Computed values

Formula  Space group  System  Functional  Remark  Result  lab value
Ag3CuBa2O4  #12  -  HSE03  doubtful: it includes the strain energy of another functional's geometry  energy of mixing from BaAg2O2 and BaCu2O2 in the I41/amd structure -2.475 meV/atom  -
V3Ba2O9  #4  K_Ba (10-fold site), 1/4 substitution  HISS  doubtful  calculated widest gap near the Fermi level 3.156 eV  -
spinel MnSc2S4  -  Sc_Mn×, relative to the pure elements, supercell of 28 atoms  DFT (PBEsol)  not the ground state  defect formation energy -2.4 eV  -
Sr2PdCuAs2  P-6m2  -  MACE-MPA-0 (machine-learned potential)  -  energy of formation -0.9 eV/atom  -
Cr2ZrHf2N5  #166  N_i×, 40-atom simulation cell  PBEsol+DMFT  -  largest lasting moment of a d shell in the paramagnet 2.761 μB; largest instantaneous moment of a d shell 3.022 μB  -
Pd4Sn  Fdd2  neutral Pd-on-Sn antisite, 30-atom cell, Pd-rich  r²SCAN+SOC  doubtful: it includes the strain energy of another functional's geometry  defect formation energy 0.0 eV  -
Al3Cu7Ag2  #44  V_Cu× (site 2 of 4), relative to the pure elements, supercell of 36 atoms  DFT (r2SCAN)  -  defect formation energy 0.8 eV  -
VMgO2  #141  Na_Mg, 1/8 substitution  LAK  doubtful  net spin moment of the cell 0.495 μB; largest spin moment on one atom 2.492 μB  -
Hf9TiIn2  P4/mmm  -  HISS  -  density of states within about 0.4 eV of the Fermi level 0.769 states/eV per atom  -
Al3Rh  #194  (11-20)-oriented surface, 4.3 Å thick film  DFT (r2SCAN)  doubtful  density of states within about 0.2 eV of the Fermi level 0.323 states/eV per atom  -
Cd4Mg3ZnO8  P1  -  DFT (r2SCAN)  -  energy of formation -1.9 eV/atom  -
RuV2  #164  (10-10)-oriented surface, 10.7 Å thick film  DFT (PBEsol)  -  work function 4.0 eV  -
CoIr4La2As3  #115  V_Ir× (site 1 of 3), relative to the pure elements, supercell of 30 atoms  DFT (r2SCAN)  -  defect formation energy 0.4 eV  -
SnInAu4Sb2  #139  Ag_Au (next to 2 In, 2 Sb and 2 Sn), 1/16 substitution  r²SCAN+rVV10  -  density of states within about 0.4 eV of the Fermi level 0.450 states/eV per atom  -
PtAgBi2  P-3m1  (10-10) surface, 11.5 Å film  hybrid DFT (HSE06)  doubtful: it includes the strain energy of another functional's geometry  surface energy 0.6 J/m2  -
LaMg8  -  (110)-oriented film, film thickness ~14 Å, {100}-oriented with respect to the parent cubic axes, Ca in place of the outermost Mg  BEEF-vdW  -  work function 3.2 eV  -
Co2CuSn4  R-3m  -  r²SCAN+rVV10  -  density of states within about 0.2 eV of the Fermi level 0.505 states/eV per atom  -
Ag3Au2  -  (100)-oriented film, with a thickness of about 10 Å  DFT (r2SCAN)  -  work function 4.7 eV  -
ZrNbW2N4  P-6m2  (11-20) surface, 4.4 Å film  hybrid DFT (HSE06)  -  calculated band gap 0.0 eV  -
CdI2  #164  Zn_Cd (site 3 of 3), 1/12 substitution  r²SCAN+D3(BJ)  -  calculated widest gap near the Fermi level 2.619 eV; calculated gap between filled and empty levels 2.619 eV  CdI2 (4-layer polytype, P-3m1): band gap = 3.1 eV (film, 150 nm, 295 K, optical absorption)
CrInS3  -  two-dimensional crystal  DFT (r2SCAN)  -  lattice constant a 3.744 Å; lattice constant b 6.170 Å; height between the outermost atoms 6.614 Å  -
Ni2PdCo  #8  -  DFT (r2SCAN)  -  lattice constant a 4.466 Å; lattice constant b 2.579 Å; lattice constant c 8.368 Å  -
NiRuSc2  #123  Cu_Ni, 1/8 substitution  DFT (PBEsol)  -  density of states within about 0.4 eV of the Fermi level 0.464 states/eV per atom  -
Al4CuMo  #123  (101)-oriented surface, 13.5 Å thick film  vdW-DF3-opt1  doubtful: the cells may differ in a second way, such as a distortion that only some of them made, so their differences needn't come from the stated change  work function 4.3 eV  -